In2Ga3As2Bi3 in Imm2, -0.75% biaxial strain in the (001) plane; r²SCAN; theoretical band gap E_g: 0.00 eV
BaFe2Se4 in I4/m; PBEsol (remark: not the ground state); theoretical band gap E_g: 0.00 eV
Al4N2AsSb in Pmm2; HSE06; theoretical band gap E_g: 0.00 eV
SnPt2Se6 in C2/m; OFR2; theoretical band gap E_g: 0.58 eV
cubic trihafnium tetranitride in I-43d, (110) in-plane biaxial strain of +1.5%; DD-r²SCANH+SOC; theoretical band gap E_g: 1.83 eV [experimental value: unstrained Hf3N4 (cubic Th3P4 type, I-43d): band gap 1.8 eV (nearly direct; spectroscopy combined with theory, soft X-ray spectroscopy)]
Ba2IrAu in R3m; M06-SX; theoretical band gap E_g: 0.00 eV
Cu2CdTiSe4 in Pmm2; r²SCAN; theoretical band gap E_g: 0.47 eV
TaPt2Pd in Pmmn; vdW-DF-C09; theoretical band gap E_g: 0.00 eV
CuCd2GaS4 in I-42m; HSE06; theoretical band gap E_g: 1.93 eV
ZnBi2 in P-3m1, strained +1.8% in shear between [1-100] and [0001]; TPSS; theoretical band gap E_g: 0.00 eV
Tl6WO12 in R-3; HSE06; theoretical band gap E_g: 1.45 eV
ferroelectric lithium metaniobate, strained +6.75% in shear between [0001] and [11-20]; DD-r²SCANH; theoretical band gap E_g: 5.61 eV [experimental value: unstrained LiNbO3 (R3c): band gap 3.76 eV (powder, diffuse reflectance)]
C5H3Cl2HgI2Bi in C2/c; MN12-SX; theoretical band gap E_g: 2.37 eV
InAlO3 in R3c, -1% biaxial strain in the (0001) plane; DD-r²SCANH; theoretical band gap E_g: 5.50 eV
Zr2MnZn in P4/mmm, under 7.5 GPa pressure; vdW-DF3-opt2; theoretical band gap E_g: 0.00 eV
BaSr2Mg3O6 in C2; HSE12s; theoretical band gap E_g: 4.87 eV
Zr2WTiTe8 in C2/m, -4.5% biaxial strain in the (100) plane; LDA; theoretical band gap E_g: 0.00 eV
HfCuSn in P6_3/mmc; rVV10; theoretical band gap E_g: 0.00 eV
MoWN4 in P-6m2; HSE06; theoretical band gap E_g: 1.29 eV
PbAl2SnO6 in P4/mmm, at the lattice parameters of BaAl2SnO6; HSE06; theoretical band gap E_g: 0.00 eV
Pb2SbTaO6 in R-3, at 6 GPa; GLLB-SC; theoretical band gap E_g: 2.08 eV
CuCo2Ni in I-4m2; rMS-RPBEl; theoretical band gap E_g: 0.00 eV
Ba2MnTeO6 in P4/mmm; HSE06; theoretical band gap E_g: 0.00 eV
NbIrSi in F-43m, on the lattice of NbIrGe; M06; theoretical band gap E_g: 1.89 eV
W5CoRu5Pt in Imm2; HSE06; theoretical band gap E_g: 0.00 eV
Ag2InF5 in Cmcm, (010) in-plane biaxial strain of -0.5%; r²SCAN; theoretical band gap E_g: 1.43 eV
La4Ti3O12 in R-3, +0.8% biaxial strain in the (0001) plane; evGW@r²SCAN; theoretical band gap E_g: 5.56 eV [experimental value: unstrained La4Ti3O12 (R-3): band gap 3.95 eV (powder, diffuse reflectance onset)]
W3MoN4 in Cm; BLYP; theoretical band gap E_g: 0.00 eV
Ag2Li2TiS4 in C2; HSE06; theoretical band gap E_g: 2.59 eV
SnSbSe in Pnna; B1WC; theoretical band gap E_g: 1.72 eV
Rb2WClI2Br3 in Fmm2; r²SCAN+SOC; theoretical band gap E_g: 0.00 eV
ZrTaSnS6 in Cm; OFR2; theoretical band gap E_g: 0.00 eV